First-principles data

[r2SCAN] Co2YGe2 (space group I4/mmm): volume per atom = 15.5 Å³ per atom
[PET-OMat-S (machine-learned potential)] In2AuAg3Ba3 (space group Cm), (100) biaxial strain, ε = +1%: total energy per atom referenced to zero strain = 0.978 meV/atom, mean in-plane normal stress in the tension-positive convention = 0.507 GPa
[PBEsol] NaCrSe2 (space group R-3m): net spin moment = 0.75 μB/atom; vs experimental value: saturation moment per atom = 0.75 μB (single crystal, in a saturating field, 2 K, SQUID magnetometry)
[HSE06+D3] C2H5F6N2Sb (space group P21/c): theoretical smallest valence-to-conduction band gap at the same k-point = 6.963 eV
[HSE06] GaAg7 (space group Fmmm): bulk modulus B0 = 89 GPa
[OFR2] Au7Al (space group I4/mmm) (remark: doubtful: it includes the strain energy of another functional's geometry): formation energy from the elements = -0.11 eV/atom
[SCAN] Ag2SiSe3 (space group Cmc21): volume per atom = 24.3 Å³ per atom
[r2SCAN] ordered GaSbP1.25As0.75 (space group Pmm2): density of states within about 0.4 eV of the Fermi energy = 0.281 states/eV per atom
[r2SCAN+rVV10] C6H12O6Re2S2 (space group P-1): cell parameter a = 5.956 Å, lattice parameter c = 7.737 Å, crystallographic density Dx = 3.354 g/cm^3, mean nearest-neighbor separation = 1.298 Å, d_min(C–first shell) = 1.086 Å, longest center-to-vertex distance in the C coordination polyhedron = 1.098 Å; vs experimental value: a = 6.044, b = 7.345, c = 7.84 Å (single crystal, 173 K, single-crystal X-ray diffraction, on the paper's own axes)
[HSE06] Os4O5 (space group Cmcm): density of states within about 0.4 eV of the Fermi energy = 0.400 states/eV per atom
[r2SCAN] Cu2Hg3Ca2 (space group C2/m): volume per atom = 21.6 Å³ per atom
[r2SCAN+D3(BJ)] ordered In0.75Ga0.25S (space group P3m1): formation energy from the elements = -0.74 eV/atom
[GW (G0W0@PBEsol)] 2H-GaCuO2: theoretical smallest valence-to-conduction band gap at the same k-point = 3.025 eV; vs experimental value: GaCuO2 (Pna21): band gap = 1.47 eV (powder, diffuse reflectance absorption edge)
[HSE06] PtCoSe4 (space group P2/c): density of states within about 0.4 eV of the Fermi energy = 0.245 states/eV per atom
[LDA] Ga2BPAs2 (space group Imm2), (001) biaxial strain, ε = +2% (remark: doubtful: the gap is so narrow that the bands may be inverted): hole effective mass mh* harmonically averaged over directions = 0.169 m0
[G0W0+BSE] 4H-SiC, [1-100]–[11-20] shear strain: +3%: refractive index at 589 nm including excitonic effects = 2.685; vs experimental value: unstrained SiC (4H, P63mc): refractive index = 2.6
[PBEsol] Lu4BiSbS4 (space group P4/mmm): crystallographic density Dx = 7.792 g/cm^3, mean nearest-neighbor separation = 2.786 Å, cell parameter a = 4.356 Å, lattice parameter c = 13.02 Å, mean Lu-site bond distance (CN = 4) = 2.585 Å
[TASK] double perovskite Sr2AlTaO6 (space group Fm-3m): theoretical band gap = 4.72 eV
[r2SCAN] Ni4Ru (space group Immm): volume per atom = 11.1 Å³ per atom
[r2SCAN] HfCoGe (space group Pnma), +2.4% biaxial strain in the (001) plane: volume per atom = 15.3 Å³ per atom
[EAM (force field)] AuAgCu8 (space group P2/m): volume per atom = 13.2 Å³ per atom
[PBEsol+DMFT] Pd12Pt3Fe (space group P4/mmm), at 5 GPa: largest local d moment surviving at long times in the paramagnet = 3.082 μB, maximum instantaneous local moment of a d shell = 3.192 μB
[MACE-MPA-0 (machine-learned potential)] AgCaTe2 (space group P4/mmm): volume per atom = 29.6 Å³ per atom
[PBEsol] CdNi4Y (space group F-43m), (001) biaxial strain, ε = -1%: theoretical band gap = 0.00 eV